With r2SCAN+rVV10+SOC, we obtain for Ga3Al2N3As2 in R3m a mean atomic volume of 15.0 A^3/atom.
With LDA, we obtain for Y3Ag2Al in P-3m1 a mean atomic volume of 22.2 A^3/atom.
With MACE-MPA-0 (machine-learned potential), we obtain for LaMnP2Ru in I-4m2 a mean atomic volume of 16.8 A^3/atom.
With PET-OMat-S (machine-learned potential), we obtain for BGa in R3m (remark: doubtful: it relaxed to a cell whose proportions differ from the given one's by over 8%) a mean atomic volume of 12.9 A^3/atom.
Calculations on S3Sc2 in C2/m (under uniaxial strain of -0.75% in the [010] direction) with LDA yield a mean atomic volume of 19.8 A^3/atom.
Calculations on LaO3Sc in P63/mmc with vdW-DF3-opt2 yield a mean atomic volume of 15.0 A^3/atom. When LaO3Sc (Pnma) is measured, the volume is 13.31 Å³/atom (diffraction).
With r²SCAN, we obtain for MnCo in Pm-3m (+3.6% biaxial strain in the (110) plane) a mean atomic volume of 12.0 A^3/atom.
Calculations on Hf4InN2Pt in P-6m2 with HSEsol yield a mean atomic volume of 15.6 A^3/atom.
Calculations on ordered Zr2.5Ti0.5Sn in I4/mmm with SevenNet-l3i5 (machine-learned potential) yield a mean atomic volume of 21.8 A^3/atom.
With BEEF-vdW, we obtain for HgSe2Sn2Te in P3m1 a mean atomic volume of 29.4 A^3/atom.
With r²SCAN, we obtain for GaAl5N5As in Cm a mean atomic volume of 12.1 A^3/atom.
Calculations on L12 Au3Ni in Pm-3m with SOGGA yield a mean atomic volume of 15.2 A^3/atom.
Calculations on K2PtS2 in Cmc21 (at 3 GPa) with vdW-DF3-opt1 yield a mean atomic volume of 22.5 A^3/atom. Measurements on K2PtS2 (Immm) at ambient pressure find a volume of 23.82 Å³/atom (diffraction).
Calculations on MgCdSSe in P3m1 (+3% biaxial strain in the (0001) plane) with AM05 yield a mean atomic volume of 26.5 A^3/atom.
Calculations on O5Sc2Sr2 in C2/m with PBEsol yield a mean atomic volume of 14.5 A^3/atom.
With HISS, we obtain for In2Pd9Sn in P-3m1 a mean atomic volume of 15.9 A^3/atom.
Calculations on As4HgIn4Te in R3m with r²SCAN yield a mean atomic volume of 29.8 A^3/atom.
Calculations on L12 Co3Ta with PBEsol yield a mean atomic volume of 11.6 A^3/atom. In the lab, it shows a volume of 12.36 Å³/atom (diffraction).
Calculations on InNbO4 in Cmcm with r²SCAN yield a mean atomic volume of 14.8 A^3/atom. Experiment gives InNbO4 (P2/c) a volume of 11.96 Å³/atom (diffraction).
Calculations on ordered Si0.5Ge0.5 in Fmmm (biaxially strained by -0.5% in the (001) plane) with PBEsol yield a mean atomic volume of 22.4 A^3/atom.
Calculations on GaO6V3 in R3 with SOGGA yield a mean atomic volume of 9.8 A^3/atom.
With GFN1-xTB (tight binding), we obtain for GeSi5 in Imm2 (under an applied pressure of 6 GPa) a mean atomic volume of 21.1 A^3/atom.
Calculations on Ge2SiTi3Zr3 in P-62m with rMS-RPBEl yield a mean atomic volume of 18.0 A^3/atom.
Calculations on N2O2S2Se in C2/c (under an applied pressure of 0.5 GPa) with PET-OMat-S+D3(BJ) (machine-learned potential) yield a mean atomic volume of 16.2 A^3/atom.
Calculations on Ga3NP2 in I-4m2 (under uniaxial strain of -3% in the [001] direction) with r²SCAN yield a mean atomic volume of 16.8 A^3/atom.
Calculations on MgNi2Ta in P4/mmm with r²SCAN yield a mean atomic volume of 14.8 A^3/atom.
Calculations on FePdRe in P3m1 with WC (remark: not the ground state; doubtful) yield a mean atomic volume of 13.3 A^3/atom.
With r²SCAN, we obtain for Ru2CoAl4 in R-3m a mean atomic volume of 14.1 A^3/atom.
With r²SCAN, we obtain for ordered In0.75Al0.25P0.25As0.75 in R3m (under uniaxial strain of +1.5% in the [1-100] direction) a mean atomic volume of 26.5 A^3/atom.
Calculations on AgAsO4Zn in Cmcm with HSE06 yield a mean atomic volume of 12.4 A^3/atom.
Calculations on BaCdPt4 in F-43m (biaxially strained by -1% in the (001) plane) with r2SCAN+SOC yield a mean atomic volume of 19.4 A^3/atom.
With optPBE-vdW, we obtain for TaNb3AsBi3 in Pmm2 (-2.4% uniaxial strain along [010]) a mean atomic volume of 22.1 A^3/atom.